Calculated properties

r2SCAN+D4 predicts that D022 TiAl3 has a formation energy per atom of -0.43 eV per atom. As measured, it has a formation enthalpy of -149.6 kJ/mol (from fcc Al and alpha-Ti). r2SCANh gives AuTeI [P21/c] a formation energy per atom of -0.17 eV per atom. r2SCAN0 gives FeB-type MnB [Pnma] a formation energy per atom of -0.02 eV per atom. Experiment gives it a formation enthalpy of -75.3 kJ/mol (298 K). optB88-vdW gives K4Nb2S11 [Pca21] a formation energy per atom of -1.03 eV per atom. DFT (LDA) predicts that Li2Pt3B [P4332] has a formation energy per atom of -0.57 eV per atom. DFT-PBEsol predicts that 3C-SiC [F-43m] has a formation energy per atom of -0.26 eV per atom. As measured, SiC (F-43m) has a formation enthalpy of -65.3 kJ/mol (cubic, beta, 298.15 K). revTPSS gives Sc5Pb3 [P63/mcm] a formation energy per atom of -0.53 eV per atom. In the lab, it shows a formation enthalpy of -490.4 kJ/mol (high-temperature direct synthesis calorimetry). DFT-PBE gives YNiAl2 [Cmcm] a formation energy per atom of -0.66 eV per atom. PET-OMat (a learned potential that was trained on PBE), at its own relaxed structure and not DFT's predicts that rock-salt HfC [Fm-3m] has a formation energy per atom of -0.95 eV per atom. As measured, it has a formation enthalpy of -209.7 kJ/mol (fcc). DFT-r2SCAN gives CsGdHgSe3 [Cmcm] a formation energy per atom of -1.43 eV per atom. r2SCAN, corrected for spin-orbit coupling gives KV2O4(IO3)3 [Ima2] a formation energy per atom of -1.25 eV per atom. r2SCAN0 gives spinel CuRh2S4 a formation energy per atom of -0.69 eV per atom. DFT-PBE predicts that Cd4P2I3 [Pbca] has a formation energy per atom of -0.36 eV per atom. revPBE gives CaF2 [Fm-3m] a formation energy per atom of -3.79 eV per atom. Experiment gives it a formation enthalpy of -1220 kJ/mol, or -4.215 eV/atom (298 K). PET-MAD (a learned potential that was trained on r2SCAN), at its own relaxed structure and not DFT's predicts that cubic CaZrO3 has a formation energy per atom of -3.40 eV per atom. Experiment gives CaZrO3 (Pnma) a formation enthalpy of -1776 kJ/mol (powder, 298.15 K, hydrofluoric acid solution calorimetry). DFT-PBE gives α-SrTa2O6 a formation energy per atom of -3.02 eV per atom. r2SCAN+D3 predicts that Ca2AlNbO6 [P21/c] has a formation energy per atom of -3.34 eV per atom. vdW-DF3-opt2 gives nickelphosphide (Ni3P) a formation energy per atom of -0.45 eV per atom. In experiments on Ni3P (I-4), the formation enthalpy is -50.2 kcal/mol (298 K). revTPSS gives delafossite AgGaO2 [R-3m] a formation energy per atom of -1.24 eV per atom. DFT-r2SCAN gives C15 YbAl2 a formation energy per atom of -0.49 eV per atom. revTPSS gives Zr5Pb3 [P63/mcm] a formation energy per atom of -0.35 eV per atom. Experimentally, it has a formation enthalpy of -404 kJ/mol (give or take 0.032, by direct synthesis calorimetry). DFT-HSE06 gives SrMg3SiN4 [I41/a] a formation energy per atom of -1.04 eV per atom. revTPSS gives cubic perovskite CsCaCl3 a formation energy per atom of -2.37 eV per atom. BEEF-vdW, with its ensemble's spread gives α-MgH2 a formation energy per atom of -0.20 eV per atom. In experiments on it, the formation enthalpy is -76.1 kJ/mol (298 K).